* SnZr2Se6 in P-31m: HSE12 computed bandgap energy 0.69 eV
* SnHg2STe2 in Imm2: HSE06 computed bandgap energy 0.00 eV
* HgCd2MgSTe3 in Pm: HSE06 computed bandgap energy 0.79 eV
* C12H12Cl4N2Ni in P-1, lattice parameters set to C12H12Cl4N2Pd values: HISS computed bandgap energy 3.02 eV
* Ga3LiCa in I-4m2, -4.5% strain applied along the [100] axis: sX-LDA computed bandgap energy 0.00 eV
* TiCr2Te2Se2 in Cm, -1.5% strain applied along the [100] axis: PBEsol computed bandgap energy 0.00 eV
* SnSrS2 in Amm2: HSE06 computed bandgap energy 0.53 eV
* CoLa2O4 in Cmce, nonmagnetic calculation: HSE06 computed bandgap energy 0.00 eV
* GaVAg2O4 in C2/m: PBEsol computed bandgap energy 0.00 eV
* ScNbO4 in P-4m2: GW (G₀W₀@HSE06) computed bandgap energy 3.47 eV [lab value: ScNbO4 (P2/c): optical gap = 4.8 eV (from a fit with excitons, not a Tauc plot, at room temperature, by diffuse reflectance, on a powder)]
* PtCoW2Nb4 in R-3m: HSE06 computed bandgap energy 0.00 eV
* Ba2SrCaTe4 in P2/m: LDA computed bandgap energy 1.56 eV
* CoMoTaTi in F-43m: TM computed bandgap energy 0.00 eV
* C4H2N2O4 in P21/c: HSEsol computed bandgap energy 3.76 eV
* C12H14N4O6Hg in P-1: DD-r²SCANH computed bandgap energy 5.45 eV
* Zn6Mg2SeSTe6 in Cm, lattice parameters set to Cd2Zn6SeSTe6 values: GW (G₀W₀@HSE06) computed bandgap energy 2.59 eV
* InCs3F6 in Fm-3m: PBEsol computed bandgap energy 5.13 eV
* Sn3Mg3Se4Te2 in C2/m: HSE06 computed bandgap energy 0.00 eV
* face-centered cubic Xe: mTASK computed bandgap energy 11.24 eV [lab value: band gap = 9.32 eV (solid, 4.2 K, exciton absorption series limit)]
* Au2NiCo3Mn2N in Fmm2, biaxial ε∥ = -0.75%, (001) plane: HSE06 computed bandgap energy 0.00 eV
* CoW5 in Cmmm, -0.75% strain applied along the [100] axis: PBEsol computed bandgap energy 0.00 eV
* MgCa3B16 in Pm: r²SCAN (remark: doubtful: so small a gap may close between the k-points) computed bandgap energy 0.03 eV
* Tl3AsSe3 in R3m: GW (G₀W₀@PBEsol) computed bandgap energy 0.70 eV [lab value: band gap = 1.3 eV]
* ZnS in P3m1, biaxial ε∥ = -2.4%, (11-20) plane: HSE06 computed bandgap energy 3.43 eV [lab value: unstrained ZnS (cubic, F-43m): band gap = 3.68 eV (298 K)]
* TiSeHBr in R3m, lattice parameters set to HfSeHBr values: HSE06+D3(BJ) computed bandgap energy 1.72 eV
* LaYO3 in R-3, at 9 GPa: HSE06 computed bandgap energy 5.56 eV
* GaAlAg4Y6 in C2/m, biaxial ε∥ = +0.8%, (010) plane: HSE06 computed bandgap energy 0.00 eV
* AlIn3Sb4 in Pmm2: HSE06 computed bandgap energy 0.74 eV
* GaAlTe2 in P4/nmm, biaxial ε∥ = -1.5%, (001) plane: HSE06 computed bandgap energy 0.00 eV
* ScCo2C in P6222, at 7.5 GPa: r²SCAN computed bandgap energy 0.00 eV
* W2TaC2 in R-3m: r²SCAN computed bandgap energy 0.00 eV
* Sn2C3 in Imm2: r²SCAN computed bandgap energy 0.00 eV